CaF₂ [Fm-3m] by r2SCAN+D3(BJ) => mean atomic volume 13.2 Å³/atom; vs observed: volume 13.58 Å³/atom (diffraction)
Si₄GeC₃ [P-43m], biaxial ε∥ = -2%, (110) plane by DFT (PBE) => mean atomic volume 12.6 Å³/atom
cubic Li₃Bi, uniaxial [111] strain of -0.75% by PBE+D3(BJ) => mean atomic volume 17.5 Å³/atom
Sn₂WMoS₈ [Pmm2] by rVV10 => mean atomic volume 21.7 Å³/atom
InGaPAs [R3m], biaxial ε∥ = +1.5%, (0001) plane by DFT (PBE) => mean atomic volume 25.7 Å³/atom
Lu₃ZrP₄ [Pm-3m] by DFT (PBE) => mean atomic volume 20.3 Å³/atom
SiNbCN [P4/mmm] by DFT (PBE) => mean atomic volume 10.5 Å³/atom
Cs2Sc2SO3 [R-3m] by PW91 => mean atomic volume 27.7 Å³/atom
CaPbHf₂O₆ [Amm2] by DFT (PBEsol) => mean atomic volume 13.4 Å³/atom
Li₂TaNbS₆ [R-3], uniaxial [0001] strain of -1% by DFT (PBEsol) => mean atomic volume 18.4 Å³/atom
Ba₂SnRuO₆ [Fm-3m] by SevenNet-l3i5 (machine-learned potential) => mean atomic volume 14.2 Å³/atom
ordered ZnSe₀.₄Te₀.₆ [R3m], biaxial ε∥ = +2%, (10-10) plane by SevenNet-0+D3(BJ) (machine-learned potential) => mean atomic volume 26.4 Å³/atom
ordered Ga₀.₇₅Al₀.₂₅N [Pm], pressurized to 10 GPa by MACE-MPA-0 (machine-learned potential) => mean atomic volume 10.8 Å³/atom
YAlZrO₅ [Amm2], pressurized to 6 GPa by MACE-MPA-0 (machine-learned potential) => mean atomic volume 13.4 Å³/atom
In₈TeSeS₆ [Cm], biaxial ε∥ = -1%, (010) plane by DFT (PBE) => mean atomic volume 27.3 Å³/atom
SnCd₂Se₃ [I4/mmm], biaxial ε∥ = -1.2%, (100) plane by DFT (PBE) => mean atomic volume 24.7 Å³/atom
KZnLaH₆ [P3m1] by PET-MAD-S 1.6 (machine-learned potential) => mean atomic volume 11.1 Å³/atom
Al₂TaNbO₈ [Cm], biaxial ε∥ = +2.4%, (010) plane by DFT (PBE) => mean atomic volume 12.5 Å³/atom
PbSiGe2 [P-4m2] by DFT (PBEsol) => mean atomic volume 25.9 Å³/atom
Gd3Al5SnO14 [P321] by PBE+U => mean atomic volume 12.3 Å³/atom
Pb₃TiZr₂O₉ [Cmmm] by PET-OMAD-S (machine-learned potential) => mean atomic volume 13.6 Å³/atom
LaMnZn₂ [P4/mmm], spin polarisation off by DFT (PBEsol) => mean atomic volume 17.2 Å³/atom
InGaSe₂Te [R3m] by PBE+D3(BJ) => mean atomic volume 24.8 Å³/atom
Ca₃WO₆ [R-3], biaxial ε∥ = -2%, (0001) plane by CHGNet 0.3.0 (machine-learned potential) => mean atomic volume 14.2 Å³/atom; vs observed: unstrained Ca3WO6 (P21/c): volume 12.91 Å³/atom (diffraction)
HfNbO4 [Pmmn] by PET-OMAD-S (machine-learned potential) => mean atomic volume 10.6 Å³/atom
CoCu2Ag [P2/m] by DFT (PBE) => mean atomic volume 13.3 Å³/atom
GeSi₅ [Cm], biaxial ε∥ = -1.2%, (001) plane by DFT (PBEsol) => mean atomic volume 21.6 Å³/atom
KNaZn₂F₆ [Fm-3m] by PW91 => mean atomic volume 13.5 Å³/atom
YAl₂Ge₂ [P-3m1] by revPBE => mean atomic volume 21.5 Å³/atom; vs observed: volume 20.52 Å³/atom (diffraction)
VMoS₃Se [P3m1] by PBE+D3(BJ) => mean atomic volume 17.6 Å³/atom
wurtzite GaP [P63mc], -1.5% biaxial strain in the (0001) plane by DFT (PBE) => mean atomic volume 20.3 Å³/atom; vs observed: unstrained GaP (F-43m): volume 20.24 Å³/atom (diffraction)
W2S3Se [Pmm2] by GFN1-xTB (tight binding) => mean atomic volume 17.5 Å³/atom